compound, symmetry, system, experimental value, theory, remark, theoretical band gap [eV]
VPd, No. 10, -, -, HSE, -, 0.0
BaCaScTaO6, No. 216, -, -, GGA-PBEsol, -, 3.1
PbGeP2, No. 122, -, -, r²SCAN, doubtful: the gap is so narrow that the bands may be crossed or inverted, 0.1
Pd2AuIn3, No. 164, -, -, LDA, -, 0.0
VWSe3Te, P3m1, on the lattice of TaWSe3Te, -, rVV10, -, 0.0
ordered In0.75Ga0.25Se0.25S0.75, No. 6, -1% biaxial strain in the (001) plane, -, HISS+SOC, -, 3.0
Z-phase NbCrN, -, -, -, HSE12s, -, 0.0
MgGa2Se3Te, P1, -0.75% uniaxial strain along [010], -, DD-RSH-CAM, -, 2.9
Na2MgC2O6, No. 166, -, -, revM11, -, 11.0
Hg7S3Te4, Imm2, -, -, r²SCAN+rVV10, -, 0.0
Ca3SeSi3, No. 65, -, -, HSE, -, 0.0
SrMgS2O8, No. 148, -, -, evGW0@r²SCAN, -, 9.8
alpha-Mg3Sb2, -, +1.5% uniaxial strain along [0001], unstrained Mg3Sb2 (P-3m1): band gap = 0.8 eV, TASK, -, 1.5
Sr3Sc2Cu2O5Te2, I4/mmm, -, -, HSE, -, 2.8
γ-Mg2SiO4, -, -3.6% biaxial strain in the (001) plane, unstrained Mg2SiO4 (Pnma): optical gap = 8.4 eV (optical absorption and reflectivity), HSE, -, 7.4
NaLi2BrI2, I4/mmm, -, -, r²SCANh, -, 5.4
ordered Si0.5Ge0.25Sn0.25, No. 156, at 0.5 GPa, -, r²SCAN, -, 0.0
MgPdGa, No. 107, -, -, SCAN+rVV10, -, 0.0
W2Co, No. 65, -, -, HSE, -, 0.0
HfS3, No. 11, "-4.5% uniaxial strain along [010], other dimensions held", unstrained HfS3 (P21/m): band gap = 1.95 eV, MN15-L, -, 1.0
Tl2PbI4, C2/m, -, -, HSE, doubtful: it relaxed to a cell whose proportions differ from the given one's by over 8%, 2.8
ordered Al0.5In0.5Se, No. 8, -, -, r²SCAN+SOC, -, 0.0
h-TiAl2, -, -2% biaxial strain in the (100) plane, -, r²SCAN, -, 0.0
GaAs, -, -, band gap = 1.43 eV (bulk), LDA, -, 0.3
Na2YSbSe4, No. 10, -, -, HSE, -, 1.7
Au2CaSiSe2Te2, No. 5, -, -, LMBJ, doubtful: the cell's symmetry or starting geometry may have kept it from a lower structure, 0.6
SrNiBr6, No. 166, -, -, SCAN, -, 0.0
Ti6AgGa, No. 187, -, -, HSE, -, 0.0
Be4SO3, No. 38, +2% biaxial strain in the (001) plane, -, HISS, -, 5.1
Ba2Ga3Si, No. 191, -2% biaxial strain in the (11-20) plane, -, r²SCAN, -, 0.0
BSe, No. 166, at 1 GPa, -, HSE06+D3(BJ), -, 2.3
ZnV2O6, No. 5, +5.4% shear strain between [010] and [001], "unstrained ZnV2O6 (C2/m): band gap = 2.09 eV (powder, diffuse reflectance)", HSE, -, 4.1